When Mn3Si2 (R-3m) is calculated with SevenNet-l3i5 (machine-learned potential) (remark: without LO-TO splitting), the maximum zone-center phonon frequency (no LO-TO splitting) is 506 cm⁻¹.
We ran PBEsol+D3(BJ) on SrCuSb (P4/nmm) and found that its average volume per atom is 23 Å³/atom.
We ran HLE16 on Na4Li4HfZrO8 (P-1) (remark: doubtful) and found that its harmonic mean of the directional hole effective masses is 1.924 m₀.
We ran r2SCAN on Sc8Fe3RuPd4 (I4/mmm) (at 9 GPa) and found that its relative change in volume ΔV/V_0 is -5.986 %.
We ran PBEsol on Pd2AuTe6 (P-31m) (+1.2% biaxial strain in the (0001) plane) and found that its average volume per atom is 25 Å³/atom.
We ran rev-vdW-DF2 on HfSe2 (hafnium(IV) selenide) (Pnma) and found that its modulus of rigidity (Hill average) is 31.38 GPa, its Young's modulus E in the Hill approximation is 84.59 GPa, its Voigt-Reuss-Hill Poisson ratio ν_VRH is 0.348, its longitudinal wave velocity of the polycrystalline aggregate is 3.845 km/s, its transverse sound velocity v_t of the polycrystalline aggregate is 1.858 km/s and its elastic Debye temperature θ_D is 227.2 K.
When C6N6S3 (P21) (at 2 GPa) is calculated with r2SCAN+D3(BJ), the length of lattice vector a is 4.686 Å, the cell parameter along the b axis is 9.503 Å, the cell length c is 9.776 Å, the ρ is 1.988 g/cm³, the average nearest-neighbour interatomic distance is 1.343 Å and the average distance from the S site to its first coordination shell is 1.648 Å.
When Mg2InN (R-3m) is calculated with r2SCAN+SOC, the average volume per atom is 17 Å³/atom.
We ran PET-OMat-S (machine-learned potential) on AuNiIn2 (P3m1) and found that its average volume per atom is 20 Å³/atom.
We ran HLE17 on BaPdCl6 (R-3m) and found that its harmonic mean of the directional hole effective masses is 1.866 m₀.
We ran PBEsol on GaAs (gallium(III) arsenide) (Cmcm) and found that its average volume per atom is 19 Å³/atom. In the lab, GaAs (F-43m) shows a volume of 22.59 Å³/atom (diffraction).
We ran HSE06 on RbNa2Li3P2 (R-3m) and found that its E_form is -0.5 eV atom⁻¹.
We ran MEAM (force field) on CrFe2Ni5 (I4/mmm) (-1% biaxial strain in the (001) plane) and found that its average volume per atom is 11 Å³/atom.
We ran HSE06 on HfCrCN (P3m1) (remark: not the ground state) and found that its average DOS within approximately ±0.2 eV of the Fermi level is 0.094 states/eV per atom, its spin polarization near the Fermi level is 13.30 % and its largest single-site spin moment (m_max) is 2.759 Bohr magnetons.
When U2Fe3Al (P63/mmc) is calculated with r2SCAN (remark: doubtful), the average DOS within approximately ±0.4 eV of the Fermi level is 1.219 states/eV per atom, the spin polarization near the Fermi level is -34.74 %, the modulus of rigidity (Hill average) is 30.31 GPa, the Young's modulus E in the Hill approximation is 83.08 GPa, the elastic constant C11 is 143.2 GPa and the elastic constant C12 is 120.3 GPa.
We ran PBEsol on Sr2MgSe3 (Immm) and found that its E_form is -1.7 eV atom⁻¹.
When BaCa2Ag3O6 (C2/m) is calculated with MACE-MPA-0 (machine-learned potential), the lowest zone-centre optic mode frequency (negative when imaginary) is -38.65 cm⁻¹.
When 1T-vanadium(IV) selenide (at 0.5 GPa) is calculated with rVV10, the length of lattice vector a is 3.406 Å, the cell length c is 6.130 Å, the ρ is 5.632 g/cm³, the average nearest-neighbour interatomic distance is 2.516 Å, the minimum distance from V to its nearest neighbors is 2.516 Å and the maximum first-shell V–neighbour separation r_max is 2.516 Å. Experimentally, VSe2 (1T, P-3m1) at ambient pressure has a = 3.36, c = 6.09 Å.
When TaTi2Se4Te2 (P3m1) is calculated with r2SCAN+D3(BJ), the E_form is -0.9 eV atom⁻¹.
When AlAsSiS (P3m1) (+1% biaxial strain in the (0001) plane) is calculated with optB88-vdW, the average electron effective mass is 0.57 m₀.
When K3Na2AuO2Te (P-4m2) (-1% biaxial strain in the (001) plane) is calculated with r2SCAN+D4, the average volume per atom is 26 Å³/atom.
When FePd3 (I4/mmm) is calculated with r2SCAN, the average volume per atom is 14 Å³/atom.
We ran PET-OMat-S (machine-learned potential) on In5N2P3 (Imm2) and found that its E_form is 0.0 eV atom⁻¹.
When Fe6InSi (R-3m) (on the lattice of Fe6AlSi) is calculated with LDA, the magnetic moment per atom is 1.4 μ_B/atom.